First-principles data

ordered Cd₀.₃₇₅Zn₀.₆₂₅S (P3m1, #156), +2% uniaxial deformation along [11̄00]
functional: Stillinger-Weber (force field)
volume: 21.7 Å3/atom

HfSnS4 (Cmmm)
functional: PET-MAD-S 1.6 (machine-learned potential)
volume: 22.8 Å3/atom

potassium lead tin iodide K₂PbSnI₆ (P4/mmm, #123)
functional: PBE
volume: 50.6 Å3/atom

PbSi7C8 (P3m1), +1.5% uniaxial strain along [0001]
functional: GFN1-xTB (tight binding)
volume: 12.1 Å3/atom

Sb₄Se₂STe₃ (Cm, #8), +1.5% (010) biaxial strain
functional: PET-MAD-S 1.6 (machine-learned potential)
remark: doubtful: it relaxed to a cell whose proportions differ from the given one's by over 8%
volume: 32.0 Å3/atom

VCdO₂Se (P4/mmm, #123)
functional: PET-OMat-S (machine-learned potential)
volume: 15.7 Å3/atom

Al₂Ga₂GeO₈ (C2/m, #12), +2.4% uniaxial deformation along [001]
functional: MACE-MPA-0+D3(BJ) (machine-learned potential)
volume: 10.8 Å3/atom

WB₂ (tungsten diboride) (R3̄m, #166)
functional: SevenNet-0 (machine-learned potential)
volume: 9.3 Å3/atom
experiment: WB2 (P6/mmm): volume = 8.03 Å³/atom (diffraction)